Simulation summary

formula, symmetry, case, lab value, method, remark, result
tetragonal PTO, No. 99, (001) plane strained biaxially by +1.5%, "unstrained PbTiO3 (P4mm): volume = 12.62 Å³/atom (298 K, diffraction)", DFT-PBEsol, -, volume 12.5 Å3/atom
rock-salt strontia, -, at p = 6 GPa, "SrO (Fm-3m) at ambient pressure: longitudinal speed of sound = 5.674 km/s (300 K, Hill average of single-crystal elastic constants); SrO (rock salt, Fm-3m) at ambient pressure: Poisson's ratio = 0.212 (single crystal, 300 K, Hill average from single-crystal constants, ultrasonic pulse), transverse speed of sound = 3.43 km/s (single crystal, 300 K, Hill average from single-crystal constants, ultrasonic pulse), Debye temperature = 438.1 K (298 K, from elastic constants, Hill average of single-crystal elastic constants, ultrasonic pulse)", DFT-PBEsol, -, VRH Poisson's ratio 0.266; longitudinal sound speed in the polycrystalline material 6.237 km/s; transverse elastic wave velocity in the polycrystal 3.520 km/s; θ_D from elastic constants 462.8 K
orthorhombic Al3P2N, No. 36, -, -, DFT-PBE, doubtful, effective mass of electrons 0.37 m_e
cubic VFeSb, -, at p = 8 GPa, -, DFT-r2SCAN, -, volume 15.2 Å3/atom
KO3Cl phase II, -, -, -, WC, -, effective mass of electrons 1.07 m_e
zinc-blende indium(III) phosphide, No. 216, at p = 2 GPa, "InP (F-43m) at ambient pressure: C44 = 45.6 GPa, Poisson's ratio = 0.36, longitudinal speed of sound = 5.13 km/s; InP (zincblende, F-43m) at ambient pressure: transverse speed of sound = 3.1 km/s (300 K), Debye temperature = 321 K (300 K)", DFT-PBEsol, -, elastic stiffness c44 43.67 GPa; VRH Poisson's ratio 0.315; longitudinal sound speed in the polycrystalline material 4.916 km/s; transverse elastic wave velocity in the polycrystal 2.557 km/s; θ_D from elastic constants 292.8 K
L12 PdCu3, No. 221, -, -, DFT-PBEsol, doubtful, mean Fermi velocity ⟨v_F⟩ 6.226 10⁵ m/s
Ta, Im-3m, -, bulk modulus = 200 GPa (300 K), DFT-PBEsol, -, B_0 211 GPa
L10 AuCu, -, -, volume = 14.39 Å³/atom (diffraction), DFT-PBE, -, volume 14.9 Å3/atom
antiperovskite Ti3InC, -, -, -, DFT-PBEsol, -, VRH Poisson's ratio 0.240; longitudinal sound speed in the polycrystalline material 6.943 km/s; transverse elastic wave velocity in the polycrystal 4.060 km/s; θ_D from elastic constants 545.8 K
GaBAs2, P-4m2, "+2.4% biaxial strain in the (001) plane, other dimensions held", -, DFT-r2SCAN, -, avg. NN distance r_NN 2.255 Å; shortest Ga–X distance (X in the first shell) 2.419 Å; longest Ga–neighbour distance in the first coordination sphere 2.419 Å
cubic scandium trifluoride, No. 221, -, "a = 4.016 Å (single crystal, 300 K, synchrotron X-ray diffraction), density = 2.5 g/cm³", DFT-r2SCAN, -, a-axis lattice constant 4.042 Å; volumetric mass density 2.564 g/cc; avg. NN distance r_NN 2.021 Å
D022 TiAl3, I4/mmm, -0.8% uniaxial strain along [001], "unstrained TiAl3 (I4/mmm): density = 3.36 g/cm³; unstrained TiAl3 (D0_22, I4/mmm): a = 3.844, c = 8.596 Å", DFT-PBEsol, -, a-axis lattice constant 3.820 Å; c-axis lattice parameter 8.487 Å; volumetric mass density 3.454 g/cc; avg. NN distance r_NN 2.701 Å; shortest Ti–X distance (X in the first shell) 2.701 Å; longest Ti–neighbour distance in the first coordination sphere 2.855 Å
cubic perovskite CsHgF3, -, at p = 5 GPa, -, HSE06@PBE, -, calculated E_g^dir 5.400 eV
trigonal magnesium germanium nitride, No. 156, "(0001)-plane biaxial strain: +3%, cell clamped out of plane", "MgGeN2 (Pna21): band gap = 4.28 eV (film, optical transmittance)", DFT-r2SCAN, -, calculated VBM–CBM gap 0.20 eV
ZnCdSe2, P-4m2, -, -, DFT-PBEsol, -, B_0 58 GPa
cubic zinc telluride, -, +3% [111] uniaxial strain, unstrained ZnTe (F-43m): band gap = 2.39 eV (2 K), DFT-HSE06, -, calculated E_g^dir 2.077 eV
vacancy-ordered double perovskite cesium hexachlorotellurate, -, -, volume = 31.65 Å³/atom (diffraction), DFT-PBEsol, -, volume 31.5 Å3/atom
tetragonal HfZrTi2N4, No. 123, -, -, MACE-MPA-0 (machine-learned potential), -, B_0 259 GPa
scheelite SrWO4, I41/a, -, "formation enthalpy = -1639 kJ/mol (298 K, Barin's thermochemical tables)", DFT-PBEsol, -, formation enthalpy -2.71 eV per atom
wurtzite ZnS, P63mc, -, "band gap = 3.91 eV (2H, 2 K, gap at Gamma)", HSE06@PBE, -, calculated E_g^dir 3.488 eV
ZnOsO4, P2/c, -, -, DFT-r2SCAN, -, volumetric mass density 8.140 g/cc; avg. NN distance r_NN 1.904 Å; a-axis lattice constant 4.553 Å; lattice constant b 5.617 Å; c-axis lattice parameter 5.103 Å; β (conventional cell) 92.37 deg
ZrTa2C3, P-3m1, -, -, DFT-PBEsol, -, room-temperature resistivity 17.1 μΩ-cm
tetragonal Sc2GaN3, No. 139, -, -, DFT-PBEsol, -, volume 10.7 Å3/atom
spinel zinc thioaluminate, -, -, volume = 17.88 Å³/atom (diffraction), DFT-PBEsol, -, volume 17.7 Å3/atom
GaAlP2, P3m1, +1% biaxial strain in the (0001) plane, -, DFT-r2SCAN, -, volume 20.9 Å3/atom
AlB2-type magnesium diboride, -, +1.6% [0001] uniaxial strain, -, vdW-DF-cx, -, DOS near E_F (about ±0.2 eV) 0.239 states/eV per atom; mean Fermi velocity ⟨v_F⟩ 8.228 10⁵ m/s; total energy per atom referenced to zero strain 2.326 meV/atom; applied uniaxial stress (σ > 0 for tension) 4.257 GPa
trigonal HfWSi, No. 156, -, -, DFT-PBEsol, -, formation enthalpy 0.02 eV per atom
wurtzite magnesium selenide, -, -, -, DFT-PBE, -, volume 26.9 Å3/atom
WC-type zirconium monotelluride, -, +2.4% [0001] uniaxial strain, -, DFT-r2SCAN, -, total energy per atom referenced to zero strain 5.483 meV/atom; applied uniaxial stress (σ > 0 for tension) 3.113 GPa
RuCuNb2, P4/mmm, -, -, DFT-r2SCAN, -, minimum optical phonon frequency ω_min at the Γ point (imaginary modes negative) 92.44 1/cm
rock-salt yttrium arsenide, -, -, -, DFT-PBEsol, -, B_0 83 GPa